1. wolframite TaInO4 [P2/c, No. 13], under biaxial strain of +1% in the (001) plane: HSE12s lowest ω_opt(Γ) (< 0 if imaginary) 111.9 cm^-1
2. La3Y3InGa2Ge3 [C2], -1.5% biaxial strain in the (001) plane: DFT-PBEsol lowest ω_opt(Γ) (< 0 if imaginary) 64.17 cm^-1
3. PdNiRh4La2B2 [I4/mmm, No. 139], uniaxial strain ε = +1.5% along [001]: DFT-PBEsol lowest ω_opt(Γ) (< 0 if imaginary) 48.15 cm^-1
4. ScPt2In intermetallic [P4/mmm, No. 123]: DFT-r2SCAN lowest ω_opt(Γ) (< 0 if imaginary) 86.17 cm^-1
5. Zr2CoIr3In2 intermetallic [C222, No. 21], under biaxial strain of +2% in the (010) plane: DFT-PBEsol lowest ω_opt(Γ) (< 0 if imaginary) 36.14 cm^-1
6. Hf2GeSiO8 [Cmm2]: MACE-MPA-0 (machine-learned potential) lowest ω_opt(Γ) (< 0 if imaginary) 102.0 cm^-1
7. In4NP3 [R3m, No. 160], under biaxial strain of +3% in the (0001) plane: DFT-r2SCAN lowest ω_opt(Γ) (< 0 if imaginary) 43.40 cm^-1
8. Zr2GaSb3 [P-4m2], +2.4% shear strain between [100] and [001]: DFT-r2SCAN lowest ω_opt(Γ) (< 0 if imaginary) 82.55 cm^-1
9. PbSiGe6 [I-4, No. 82]: DFT (LDA) lowest ω_opt(Γ) (< 0 if imaginary) 64.13 cm^-1
10. Bi2O2Te [I4/mmm, No. 139]: SG4 lowest ω_opt(Γ) (< 0 if imaginary) 61.13 cm^-1
11. TlCaSeCl [R3m, No. 160]: r2SCAN+rVV10 lowest ω_opt(Γ) (< 0 if imaginary) 59.33 cm^-1
12. YVO4 [I41/amd]: DFT-PBEsol lowest ω_opt(Γ) (< 0 if imaginary) 87.88 cm^-1, Tr(κ_L)/3 at 300 K 8.584 W m-1 K-1, basal-plane (⊥ c) lattice thermal conductivity at T = 300 K 7.561 W m-1 K-1, lattice thermal conductivity κ_L along c at 300 K 10.63 W m-1 K-1, directionally averaged lattice thermal conductivity at 300 K without isotope scattering 8.592 W m-1 K-1; vs lab value: thermal conductivity = 9.5 W/(m K) (single crystal, along c, undoped, approximate literature average), thermal conductivity = 8.9 W/(m K) (in the basal plane, 295 K, quasi-one-dimensional flash method)
13. Mo2RhNi intermetallic [Pmmm, No. 47]: DFT-HSE06 lowest ω_opt(Γ) (< 0 if imaginary) 134.4 cm^-1
14. CsLaLuF7 (cesium lanthanum lutetium fluoride) [Amm2, No. 38]: DFT-r2SCAN lowest ω_opt(Γ) (< 0 if imaginary) 37.30 cm^-1, ε_∞ (isotropic average) 2.225, directionally averaged long-wavelength refractive index 1.492
15. Pb3W2N6 (lead tungsten nitride) [I4/mmm, No. 139], using the Ca3W2N6 cell parameters: SevenNet-l3i5 (machine-learned potential) lowest ω_opt(Γ) (< 0 if imaginary) -34.82 cm^-1
16. Sr2RuCdO6 [C2/m]: DFT-r2SCAN lowest ω_opt(Γ) (< 0 if imaginary) 63.61 cm^-1